Simulation summary

With HISS, we obtain for Ga3Zn4CuY2 (P-4m2, No. 115) a density of electronic states g(E) within roughly 0.2 eV on either side of the Fermi level of 0.263 states/eV per atom.
Calculations on Co2La2Mg (Cmmm, No. 65) (+1.2% uniaxial deformation along [001]) with r²SCAN yield a density of electronic states g(E) within roughly 0.2 eV on either side of the Fermi level of 0.730 states/eV per atom, a spin polarisation in the vicinity of the Fermi level of -22.03 % and a maximum local spin moment of 1.359 Bohr magnetons.
With r²SCAN, we obtain for Al5PtNi2Co2 (P2/m, No. 10) a density of electronic states g(E) within roughly 0.2 eV on either side of the Fermi level of 0.522 states/eV per atom.
With v2-sregTM, we obtain for Ti2GeN (P63/mmc, No. 194) a density of electronic states g(E) within roughly 0.2 eV on either side of the Fermi level of 0.527 states/eV per atom.
Calculations on AlNi2Li (P4/mmm, No. 123) with r2SCAN+rVV10 yield a density of electronic states g(E) within roughly 0.2 eV on either side of the Fermi level of 0.391 states/eV per atom and a Fermi-surface average of v_F of 4.833 10⁵ m/s.
Calculations on Ti2SiSbTe2 (P-4m2, No. 115) with HSE06+D3(BJ) yield a density of electronic states g(E) within roughly 0.2 eV on either side of the Fermi level of 0.246 states/eV per atom, a G_VRH of 66.00 GPa, a Young's modulus E in the Hill approximation of 165.6 GPa, an elastic stiffness c11 of 168.8 GPa, an elastic stiffness c12 of 102.6 GPa and an elastic stiffness c13 of 64.96 GPa.
With PBEsol, we obtain for SnRh2U2 (P4/mbm, No. 127) ((001)-plane biaxial strain: +4.5%) (remark: doubtful: the average over energy may be far from the value at the Fermi level itself, and can even change the other way) a density of electronic states g(E) within roughly 0.2 eV on either side of the Fermi level of 2.166 states/eV per atom.
Calculations on Ti2TaSi2C5 (P3m1, No. 156) with r²SCAN yield a density of electronic states g(E) within roughly 0.2 eV on either side of the Fermi level of 0.369 states/eV per atom, a G_VRH of 79.47 GPa, a Young's modulus E in the Hill approximation of 209.4 GPa, an elastic stiffness c11 of 339.0 GPa, an elastic stiffness c12 of 120.6 GPa and an elastic stiffness c13 of 122.1 GPa.
Calculations on NbTi3C2N2 (R-3m, No. 166) (under 12 GPa) with WC yield a density of electronic states g(E) within roughly 0.2 eV on either side of the Fermi level of 0.356 states/eV per atom.
With OFR2, we obtain for Pt5Ir (C2/m, No. 12) a density of electronic states g(E) within roughly 0.2 eV on either side of the Fermi level of 1.585 states/eV per atom.
Calculations on PtPdAuGa (P4mm) with optB86b-vdW yield a density of electronic states g(E) within roughly 0.2 eV on either side of the Fermi level of 0.292 states/eV per atom and a Fermi-surface average of v_F of 8.413 10⁵ m/s.
With PBEsol, we obtain for AuTa2 (C2/m, No. 12) (using the V2Au cell parameters) a density of electronic states g(E) within roughly 0.2 eV on either side of the Fermi level of 0.742 states/eV per atom.
Calculations on Ni3CoRu4 (Imm2, No. 44) (under 5 GPa) with PBEsol yield a density of electronic states g(E) within roughly 0.2 eV on either side of the Fermi level of 1.145 states/eV per atom, a spin polarisation in the vicinity of the Fermi level of -4.21 % and a maximum local spin moment of 0.948 Bohr magnetons.
With r2SCAN-L, we obtain for neptunium phosphide (P63/mmc, No. 194) (remark: doubtful: it relaxed to a cell whose proportions differ from the given one's by over 8%) a density of electronic states g(E) within roughly 0.2 eV on either side of the Fermi level of 0.421 states/eV per atom, a Fermi-surface average of v_F of 1.314 10⁵ m/s, a spin polarisation in the vicinity of the Fermi level of 98.67 %, a maximum local spin moment of 3.872 Bohr magnetons and a relative energy (rocksalt phase = 0) of 67.26 meV per atom. In the lab, NpP (Fm-3m) shows an ordered moment of 2.2 μB (for Np).
Calculations on LaZn4Ga2 (Cmmm) (at 5 GPa) with r2SCAN+SOC yield a density of electronic states g(E) within roughly 0.2 eV on either side of the Fermi level of 0.284 states/eV per atom.
Calculations on RhNi4 (I4/mmm) with vdW-DF-C09 yield a density of electronic states g(E) within roughly 0.2 eV on either side of the Fermi level of 1.633 states/eV per atom, a spin polarisation in the vicinity of the Fermi level of -52.38 % and a maximum local spin moment of 0.664 Bohr magnetons.
Calculations on WCu2MgN4 (I-42m, No. 121) (uniaxial strain ∥ [100]: +3%, transverse dimensions constant) with v2-sregTM yield a density of electronic states g(E) within roughly 0.2 eV on either side of the Fermi level of 0.689 states/eV per atom.
Calculations on InHgPdPt (Pmmm, No. 47) with r²SCAN yield a density of electronic states g(E) within roughly 0.2 eV on either side of the Fermi level of 0.415 states/eV per atom and a Fermi-surface average of v_F of 7.207 10⁵ m/s.
With PBEsol, we obtain for SnLi3Sr4 (Pmm2, No. 25) a density of electronic states g(E) within roughly 0.2 eV on either side of the Fermi level of 0.910 states/eV per atom.
Calculations on GaTi7N2 (Fm-3m, No. 225) with PBEsol+SOC yield a density of electronic states g(E) within roughly 0.2 eV on either side of the Fermi level of 1.024 states/eV per atom.
With PBEsol, we obtain for MnCo4Pt (P2/m) a density of electronic states g(E) within roughly 0.2 eV on either side of the Fermi level of 0.961 states/eV per atom, a spin polarisation in the vicinity of the Fermi level of -44.91 % and a maximum local spin moment of 2.827 Bohr magnetons.
Calculations on B2 GaCo (Pm-3m, No. 221) (under 10 GPa) with WC yield a density of electronic states g(E) within roughly 0.2 eV on either side of the Fermi level of 0.667 states/eV per atom and a Fermi-surface average of v_F of 2.716 10⁵ m/s.
With PBEsol, we obtain for RuUSb2 (P4/nmm, No. 129) a density of electronic states g(E) within roughly 0.2 eV on either side of the Fermi level of 1.565 states/eV per atom, a spin polarisation in the vicinity of the Fermi level of 60.53 % and a maximum local spin moment of 1.220 Bohr magnetons.
Calculations on SnLa4SbTe2 (P2/m, No. 10) (using the La4SnAsTe2 cell parameters) with LDA yield a density of electronic states g(E) within roughly 0.2 eV on either side of the Fermi level of 0.322 states/eV per atom.
Calculations on SnIn3Ag2Zr2 (Fmmm, No. 69) with PBEsol yield a density of electronic states g(E) within roughly 0.2 eV on either side of the Fermi level of 0.356 states/eV per atom.
Calculations on Si2Se3 (P-31m, No. 162) (using the Si2Te3 cell parameters) with rev-vdW-DF2 yield a density of electronic states g(E) within roughly 0.2 eV on either side of the Fermi level of 0.597 states/eV per atom.
With HSE06, we obtain for AgNi3Al4 (P-4m2, No. 115) (-0.8% uniaxial deformation along [001]) a density of electronic states g(E) within roughly 0.2 eV on either side of the Fermi level of 0.238 states/eV per atom.
Calculations on Ni2Fe2Co3 (R3m) with PBEsol yield a density of electronic states g(E) within roughly 0.2 eV on either side of the Fermi level of 1.191 states/eV per atom, a spin polarisation in the vicinity of the Fermi level of -39.82 % and a maximum local spin moment of 2.319 Bohr magnetons.
With OFR2, we obtain for Co5Mn3 (Pmm2, No. 25) ((001)-plane biaxial strain: +4.5%) (remark: doubtful) a density of electronic states g(E) within roughly 0.2 eV on either side of the Fermi level of 1.256 states/eV per atom, a spin polarisation in the vicinity of the Fermi level of 0.71 % and a maximum local spin moment of 2.139 Bohr magnetons.
With MS0, we obtain for Al4InRhSc (P4/mmm, No. 123) a density of electronic states g(E) within roughly 0.2 eV on either side of the Fermi level of 0.278 states/eV per atom.
Calculations on GaNi2Y (P63/mmc, No. 194) ((0001)-plane biaxial strain: -1.5%) with BEEF-vdW yield a density of electronic states g(E) within roughly 0.2 eV on either side of the Fermi level of 0.597 states/eV per atom, an energy relative to the unstrained structure of 5.768 meV per atom and an average of the two in-plane principal stresses (tension taken as positive) of -3.494 GPa.
With r2SCAN+D3(BJ), we obtain for ordered Sr0.5Ca0.5CuO2 (I4/mmm, No. 139) a density of electronic states g(E) within roughly 0.2 eV on either side of the Fermi level of 0.183 states/eV per atom.